With GGA-PBEsol, we obtain for Na5H4F in R-3m (remark: without LO-TO splitting) a highest optical phonon frequency at Γ of 906 cm-1.

Calculations on Cu3In2AlO6 in C2/m with r²SCAN (remark: doubtful) yield a hole eff. mass (directional harmonic avg.) of 6.546 m_0.

Calculations on BaAu2BAs in I4mm (on the lattice of BaIr2BAs) with optB86b-vdW yield a theoretical energy gap of 0.00 eV.

Calculations on Hf2Ti2O in P4/mmm (+2% uniaxial strain along [110], other dimensions held) with PBEsol+DMFT yield a theoretical energy gap of 0.00 eV.

Calculations on CsScSe2 in R-3m with LAK (remark: doubtful: it includes the strain energy of another functional's geometry) yield a formation energy of -1.77 eV per atom.

Calculations on EuLaZn3In in P3m1 with HSE03 yield a magnetic moment of 1.23 μ_B/atom.

Calculations on In2Al3P5 in I-4m2 with SCAN yield a formation energy of -0.56 eV per atom.

Calculations on ZnAl2O4 spinel (-0.75% uniaxial strain along [111]) with r2SCAN+D3(BJ) yield a volume of 9.3 Å^3/atom. Measurements on unstrained ZnAl2O4 (Fd-3m) find a volume of 9.46 Å³/atom (diffraction).

Calculations on Zr3MoIn2C2 in P3m1 with PET-MAD-S 1.6 (machine-learned potential) yield a lowest optical phonon frequency at Γ (imaginary shown as negative) of 57.18 cm-1.

With HISS, we obtain for Zr2S3Te in P3m1 (-1% biaxial strain in the (0001) plane) a theoretical energy gap of 0.00 eV.

Calculations on Hf4S5Te3 in P3m1 with HSE yield a theoretical energy gap of 0.00 eV.

With r²SCAN, we obtain for CsClF6 in R-3 (+1.6% biaxial strain in the (0001) plane, other dimensions held) a theoretical energy gap of 3.71 eV.

With GGA-PBEsol, we obtain for LiLuNiSn in F-43m (+1% biaxial strain in the (001) plane) a volume of 16.4 Å^3/atom.

With HSE, we obtain for VWRh6 in P4/mmm an average DOS within approximately ±0.2 eV of the Fermi level of 0.468 states/eV per atom.

Calculations on AlInGa2S4Se2 in P1 with GGA-PBEsol (remark: without LO-TO splitting) yield a highest optical phonon frequency at Γ of 423 cm-1.

With SevenNet-0 (machine-learned potential), we obtain for Mg4Cd2Te5Se in P1 a formation energy of -0.80 eV per atom.

Calculations on Cs2HfCl2I4 in C2/m with GGA-PBEsol (remark: doubtful) yield a CBM effective mass of 1.31 m_0.

Calculations on CsMgAuSe2 in Cmme with HSE yield a theoretical energy gap of 3.12 eV.

With PET-MAD-S 1.6 (machine-learned potential), we obtain for InB3As2Sb2 in P-4m2 an elastic stiffness constant C44 of 72.86 GPa, a VRH Poisson's ratio of 0.223, an empirically estimated Vickers hardness of 9.252 GPa, a longitudinal wave speed c_L in a polycrystal of 5.405 km/s, an isotropic aggregate V_S of 3.228 km/s and a Debye temperature Θ_D from the average sound velocity of 398.0 K.

With r²SCAN, we obtain for TiRuSi in P-62m a mass density of 6.914 g cm⁻³, an avg. NN distance r_NN of 2.487 Å, an a of 6.455 Å, a cell parameter along the c axis of 3.535 Å and a mean bond length between the Ru site and its 12 nearest neighbours of 2.719 Å.

With r²SCAN, we obtain for Ta7Ir in I4/mmm a mass density of 17.46 g cm⁻³, an avg. NN distance r_NN of 2.810 Å, an a of 4.598 Å, a cell parameter along the c axis of 13.12 Å and an average distance from the Ta site to its first coordination shell of 2.977 Å.

With GGA-PBEsol, we obtain for TiFe2Co2Au in Imm2 (-1% biaxial strain in the (001) plane) (remark: doubtful; without LO-TO splitting) a highest optical phonon frequency at Γ of 369 cm-1.

Calculations on LaYTa2O8 in P2 (-2.4% biaxial strain in the (001) plane) with r²SCAN yield a lowest optical phonon frequency at Γ (imaginary shown as negative) of 109.9 cm-1, a direction-averaged optical dielectric constant of 4.369 and a zero-frequency electronic refractive index (directional average) of 2.090.

Calculations on V3Re in Fm-3m with r2SCAN-L yield a volume of 13.6 Å^3/atom.

With HSEsol, we obtain for EuZn3In in I4mm a theoretical energy gap of 0.00 eV.

Calculations on RuAl2 in Fm-3m with DFT-LDA yield a volume of 16.1 Å^3/atom.

With r²SCAN, we obtain for 27R-SiC in R3m (-1.5% uniaxial strain along [1-100]) a theoretical energy gap of 2.18 eV. In the lab, unstrained SiC (α, P63mc) shows a band gap of 3.0 eV (300 K).

With HSE, we obtain for AgF2H in P63/mmc (+1.5% shear strain between [1-100] and [0001]) a theoretical energy gap of 3.60 eV.

With DFT-LDA, we obtain for NiPtSn2 in P-3m1 a formation energy of -0.50 eV per atom.

With GGA-PBEsol, we obtain for CsCdP in P-6m2 a volume of 31.5 Å^3/atom.

Calculations on MgMoBr6 in R-3 with r²SCAN yield a volume of 27.4 Å^3/atom.

Calculations on Mo3RuN4 in P-3m1 with GGA-PBEsol yield an a of 2.836 Å, a cell parameter along the c axis of 11.22 Å, a mass density of 9.453 g cm⁻³ and an avg. NN distance r_NN of 2.133 Å.